Simulation summary

According to LDA, a substitutional Sn impurity at the In site (Sn_{In}) (site 1 of 3) in rhombohedral AlIn3O6 (#146) (1-in-12 replacement) has a substitution energy of 0.9 eV.

At the PBE+D3(BJ) level, a free-standing 2D crystal of monoclinic HfPtS2Te2 (#6) (2 ML) shows a computed band gap of 0.0 eV.

At the vdW-DF2 level, a cuprite red copper oxide(111) slab (4.9 Å thin film) shows a surface energy of 0.8 J/m2.

According to LAK, rhombohedral C2SiTi (#160) (remark: doubtful: it includes the strain energy of another functional's geometry) has an energy of formation of -0.2 eV/atom.

According to r2SCAN, a substitutional Bi impurity at the Ge site (Bi_{Ge}) in rhombohedral GST-124 (#166) (1-in-4 replacement) has a density of states within about 0.4 eV of the Fermi level of 0.428 states/eV per atom.

At the PBEsol level, a monoclinic AgAs4Co(010) slab (#14) (6.0 Å thin film) shows a work function of 4.8 eV.

According to r2SCAN, the (010) surface of Pt2Mo-type VNi2 (Immm) (3.6 Å film) has a computed band gap of 0.0 eV.

According to PBEsol, a substitutional O impurity at the F site (O_{F}) (site 1 of 4) in monoclinic CaF4Pb (#11) (12.5% O substitution) (remark: doubtful) has a lattice constant a of 6.112 Å and a lattice constant b of 3.656 Å.

According to optB88-vdW, a tetragonal InMgRuZr(110) slab (#99) (6.9 Å thin film) has a work function of 3.9 eV.

At the PBE+D3(BJ) level, Cl substituting for S (site 2 of 3) in Ga8Se5S3 (P1) (1 in 6) shows a substitution energy of 0.9 eV.

According to HSE06@PBE, a free-standing 2D crystal of hexagonal MoSeTe (#186) (number of layers: 1) (remark: doubtful) has an electron affinity of 3.1 eV.

At the BLYP level, cubic FeSbTi (#216) shows a net moment of 0.3 μB/atom.

According to HSE06, orthorhombic GaInN2 (#31) has a computed band gap of 1.6 eV. Experiment gives In0.5Ga0.5N (alloy, wurtzite, P63mc) a band gap of 1.75 eV (film, 295 K, optical absorption).

According to LDA, a free-standing 2D crystal of monoclinic SSb4Se2Te3 (#8) (3 ML) (remark: doubtful) has an electron affinity of 5.2 eV.

At the r2SCAN level, an orthorhombic N3NbTi2(001) slab (#71) (13.6 Å thin film) shows a density of states within about 0.2 eV of the Fermi level of 0.402 states/eV per atom.

According to PBE+D3(BJ), a trigonal Al3Cu(10-10) slab (#164) (4.8 Å thin film) has a work function of 4.5 eV.

At the LDA level, HfTiSe4 (C2/m) (remark: doubtful: it includes the strain energy of another functional's geometry) shows an energy of formation of -1.2 eV/atom.

According to PBEsol, triclinic Ge2OS5Sn (#1) has an energy of mixing from SnGe2O6 and SnGe2S6 in the C2 structure of 17.30 meV/atom.

According to PBEsol, the (001) surface of W2Ni (I4/mmm) (8.3 Å film) has a density of states within about 0.2 eV of the Fermi level of 1.060 states/eV per atom.

According to r2SCAN, Mn substituting for Pb in antiperovskite Ca3PbO (Pm-3m) (1 in 8) (remark: doubtful) has a substitution energy of 3.5 eV.

At the rev-vdW-DF2 level, trigonal IInPTa (#156) shows a lattice constant a of 3.500 Å, a lattice constant c of 9.839 Å, a density of 7.216 g/cm³, a mean distance to the nearest neighbour of 2.617 Å and a mean spacing of the layers of 9.839 Å.

According to EAM (force field), tetragonal AlCo2Fe3Ni2 (#107) has a shear modulus (Hill average) of 57.13 GPa, a Young's modulus (Hill average) of 151.4 GPa, a highest zone-centre vibration of the computed cell of 335.2 cm⁻¹, an energy of mixing from Fe2CoNi and Al2CoNi in the P4/mmm structure of -70.41 meV/atom, a Poisson's ratio (Hill average) of 0.325 and a longitudinal speed of sound in a polycrystal of 5.410 km/s.

According to PBEsol, CeRuPO (P4/nmm) has a spin polarisation near the Fermi level of 58.92 % and a largest spin moment on one atom of 0.484 μB.

According to PBE+D3(BJ), a substitutional Si impurity at the Bi site (Si_{Bi}) in a sheet of bismuth tellurium iodide (doped with 25% silicon, biaxially strained in-plane by +0.75%) has a net spin moment of the cell of 1 μB and a largest spin moment on one atom of 0.405 μB.

At the PBE level, the (010) surface of monoclinic ZrO2 (P21/c) (7.9 Å film) shows an electron affinity of 1.7 eV. Experiment gives ZrO2 (phase not stated) an electron affinity of 2.07 eV.

According to PBEsol, monoclinic CoHf2NiPt2Si4 (#8) has an energy of formation of -0.8 eV/atom.

At the SevenNet-l3i5 (machine-learned potential) level, a tetragonal indium monobismuthide(100) slab (#129) (5.0 Å thin film) shows a surface energy of 0.3 J/m2.

At the PBE level, a monoclinic Al3Ga2(010) slab (#12) (8.8 Å thin film) shows a surface energy of 0.8 J/m2.

At the optB88-vdW level, MnPS3 (C2/m) (remark: not the ground state) shows a net moment of 1.0 μB/atom.

According to LDA, NiCuAl3 (P3m1) (remark: doubtful: it includes the strain energy of another functional's geometry) has an energy of formation of -0.5 eV/atom.

According to PBE, hexagonal pentaniobium trisilicide has a lattice constant a of 7.565 Å and a lattice constant c of 5.273 Å. In experiments on it, a = 7.536, c = 5.248 Å (γ, Mn5Si3 type (D88)).

According to PBEsol, a substitutional Ga impurity at the Si site (Ga_{Si}) (site 4 of 5) in trigonal C6Si5Ta (#156) (1-in-20 replacement) has a lattice constant a of 3.130 Å, a lattice constant c of 15.63 Å, a mean distance from the doped site to its 4 nearest neighbours of 1.996 Å and a change in volume per atom of 0.780 %.